Calculated properties

Task: estimate the HSE06 result for BN (R3m).
Answer: calculated lowest direct band-gap energy E$_{dir}$ 8.986 eV
When BN (hexagonal (h-BN), P63/mmc) is measured, the smallest direct gap is 6.4 eV (film, 300 K, photocurrent spectroscopy).

Task: estimate the LDA result for B$_2$PAs (P3m1) (-1.2% biaxial strain in the (0001) plane).
Answer: calculated lowest direct band-gap energy E$_{dir}$ 2.484 eV

Task: estimate the HSE06 result for Zn$_4$BeMgS$_6$ (Cm).
Answer: calculated lowest direct band-gap energy E$_{dir}$ 3.865 eV and hole effective mass (harmonic mean over directions) 0.569 m_0

Q: What does N12 give for Sn$_2$CdPb$_5$Se$_8$ (Cm)?
A: The calculated lowest direct band-gap energy E$_{dir}$ is 0.525 eV.

Q: What does GW (G0W0 from r²SCAN) give for ordered GeSe$_{0.25}$Te$_{0.75}$ (Pmc2$_1$) (+3% biaxial strain in the (001) plane, other dimensions held)?
A: The calculated lowest direct band-gap energy E$_{dir}$ is 0.785 eV.

Task: estimate the HSE06 result for Ga$_4$Cu$_2$S$_6$IBr (P1).
Answer: calculated lowest direct band-gap energy E$_{dir}$ 2.241 eV

Q: What does AK13 give for C$_{22}$H$_{12}$N$_2$O$_2$S (P-1) (at 1 GPa)?
A: The calculated lowest direct band-gap energy E$_{dir}$ is 1.101 eV.

Q: What does DD-RSH-CAM give for RhYH$_6$ (R-3m)?
A: The calculated lowest direct band-gap energy E$_{dir}$ is 3.054 eV.